Calculated properties

CdI2-type HfSe2, freestanding sheet, 5-layer-thick film by PBE+D3(BJ) => energy of cleavage 0.47 J m⁻²
A15 PbNb3 in Pm-3n, Sb at the Pb position (Sb_{Pb}), 1/8 substitution by MACE-MPA-0 (machine-learned potential) => ΔE_sub -1.69 eV
Ca2N in R-3m, (11-20) surface plane, 8.9 Å thick film by LDA => workfunction 2.54 eV [lab value: Ca2N (R-3m): work function = 3.5 eV (photoemission)]
Mo2WNb in Cmm2, neutral vacant Mo site (Va_{Mo}) (8-fold site), 36-atom simulation cell by PBE => average outward displacement of the defect's nearest neighbors -0.019 Å, maximum host-atom displacement Δr_max 0.047 Å
Hf5ZrN6 in P-3m1, neutral Zr-on-Hf antisite (site 2 of 3), 36-atom cell, from the pure elements by SevenNet-l3i5 (machine-learned potential) => formation energy 0.10 eV
TiO2 in Pnma, (001) surface plane, 9.0 Å thick film by PBEsol => CBM depth below vacuum 4.00 eV [lab value: TiO2 (rutile, P42/mnm): electron affinity = 3.9 eV (approximate)]
AlGaBiInSb4 in I-4, (100) surface plane, 12.8 Å thick film by r2SCAN => CBM depth below vacuum 4.33 eV
3R-NbS2 in R3m, freestanding sheet, number of layers: 1 by MS2 => electronic DOS in a window of about ±0.2 eV centered on the Fermi energy 0.854 states/eV per atom
Ge5Si in I-4m2, (100) surface plane, slab thickness 6.1 Å, H-passivated by PBE => γ (relative to bulk and molecular H2) 0.309 J m⁻²
NiAs-type CrSb, (11-20) surface plane, 8.0 Å thick film by PBEsol => total magnetic moment per atom 1.51 μB/atom
Al10Sb5PAs4 in P1 by HSE06@PBE => calculated energy gap 1.64 eV
As2Se3 in P21/c by PBE+D3(BJ) => average spacing between adjacent layers 4.848 Å
SnSiGe2 in R3m by MACE-MPA-0 (machine-learned potential) => mean atomic volume 25.3 Å³ per atom
GaScN2 in R-3m by LDA (remark: doubtful: it includes the strain energy of another functional's geometry) => formation enthalpy -1.35 eV per atom
Si7C in P-43m, neutral Si vacancy (next to 1 C), 32-atom cell by GFN1-xTB (tight binding) => electronic DOS in a window of about ±0.4 eV centered on the Fermi energy 0.326 states/eV per atom
SiO2 in I-4, (110) surface plane, 12.3 Å thick film by PET-OMat-S+D3(BJ) (machine-learned potential) => surface energy σ 1.70 J m⁻² [lab value: SiO2 (amorphous): mean surface energy = 0.26 J/m² (296 K, total surface energy (enthalpy), heat of solution)]